Simulation summary

At the r2SCAN meta-GGA level, hcp Hf (#194) ((10-10) in-plane biaxial strain of +1%) shows a volume of 23 Å³/atom. Experiment gives unstrained Hf (P63/mmc) a volume of 22.38 Å³/atom (diffraction).